InGa4P2Sb3 (No. 160), at the lattice parameters of InGa4P2As3; HSE06 (remark: doubtful); calculated lowest direct band-gap energy E_dir 0.314 eV
Fe3Ga (No. 71), [010] axis strained uniaxially by +2%; PBEsol+SOC; density of states within about 0.2 eV of the Fermi energy 0.672 states/eV per atom; max. atomic spin moment ms 2.355 μB; largest single-atom μ_orb (magnitude) 0.071 μB; vs experiment: unstrained Fe3Ga (Fm-3m): ordered moment 2.18 μB (for Fe, 298 K, site D)
MgSn5 (No. 189), [0001] axis strained uniaxially by +2.25%; HSE06 (remark: doubtful: differences from other cells or methods may come from unequal k-meshes, smearings or other settings); density of states within about 0.2 eV of the Fermi energy 0.530 states/eV per atom
zinc-blende HgTe, pressure: 6 GPa; HISS; calculated lowest direct band-gap energy E_dir 0.581 eV; vs experiment: HgTe (F-43m) at ambient pressure: band gap 0.0 eV (300 K)
Cd3MgS2Te2 (No. 160); r2SCAN; electron band mass 0.14 m0
LiZn2ScO4 (I-42m); r2SCAN+D3(BJ); ΔHf -2.36 eV/atom
ScAuO2 (No. 166), +1% equibiaxial strain in (0001); AM05; strain energy 1.828 meV atom⁻¹; average in-plane normal stress (+ tensile, − compressive) 2.010 GPa
La2InN (No. 194); LAK; calculated E_gap 0.00 eV
isoferroplatinum (FePt3), -0.8% equibiaxial strain in (001); PET-OMat-S (machine-learned potential) (remark: not the ground state); V/N 14.8 A^3/atom; vs experiment: unstrained FePt3 (Pm-3m): volume 14.42 Å³/atom (diffraction)
Al3P2Sb (No. 119), [001] axis strained uniaxially by -1%; QSGW; calculated E_gap 1.90 eV
Nb2Ni4Al3Ge3 (I4/mmm), at 10 GPa; MACE-MPA-0 (machine-learned potential); V/N 13.0 A^3/atom
ordered Hf0.75Zr0.25O2 (No. 115), -0.75% equibiaxial strain in (100); TM; V/N 11.0 A^3/atom
ScIn2GaN4 (No. 156); r2SCAN; ΔHf -0.63 eV/atom
ZrTiNb2Si2 (No. 99); r2SCAN; density of states within about 0.2 eV of the Fermi energy 0.447 states/eV per atom
CsRbHCl (No. 160); PBEsol; frequency of the lowest Γ-point optical mode (negative values denote imaginary frequencies) 50.26 cm⁻¹; mean clamped-ion dielectric constant 2.705; direction-averaged n(0) 1.645; ne − no 0.004
MgCdZnSe3 (No. 186); HSE06; calculated lowest direct band-gap energy E_dir 2.110 eV
In2Se (R-3m), on the lattice of In2S; r2SCAN; frequency of the lowest Γ-point optical mode (negative values denote imaginary frequencies) 54.43 cm⁻¹
Ga3AlPAs3 (Pmm2); r2SCAN; frequency of the lowest Γ-point optical mode (negative values denote imaginary frequencies) 73.13 cm⁻¹
SiTe (Cmc21), -3% biaxial strain in the (010) plane, other dimensions held; r2SCAN+D3(BJ); strain energy 19.35 meV atom⁻¹; average in-plane normal stress (+ tensile, − compressive) -3.834 GPa
Al5N2PAs2 (Cm); PET-OMat-S (machine-learned potential); ΔHf -0.64 eV/atom
NaGaSe2 (No. 164), at the lattice parameters of NaAlSe2; DSH; calculated E_gap 1.95 eV
Cd2ZnTe3 (No. 156); HSE06; calculated lowest direct band-gap energy E_dir 1.546 eV
Mg2Pb2Se3Te (No. 8); PBEsol (remark: doubtful); electron band mass 0.18 m0
Mg3ZrPd4 (No. 123); HSE06; calculated E_gap 0.00 eV
In6N2P3As (No. 156); BEEF-vdW; V/N 23.7 A^3/atom
Sn2Pt2S6TeSe (No. 8); LDA (remark: doubtful: it includes the strain energy of another functional's geometry); enthalpy of mixing ΔH_mix from the P3m1 end members SnPtS3Se and SnPtS3Te -0.676 meV atom⁻¹
CsSnH (No. 40); HSE06; V/N 34.6 A^3/atom
rock-salt MgSe, [001] axis strained uniaxially by +3.6%; PBEsol; low-frequency dielectric constant 22.2
LiTiPdAl (No. 216); AM05; electron band mass 2.12 m0
AuCuZnAl (No. 216); r2SCAN; ΔHf -0.21 eV/atom
Zr2CoGe (P21/m); HSE06; V/N 17.6 A^3/atom
ordered Sn2Te0.5S2.5 (No. 8); rVV10; V/N 26.0 A^3/atom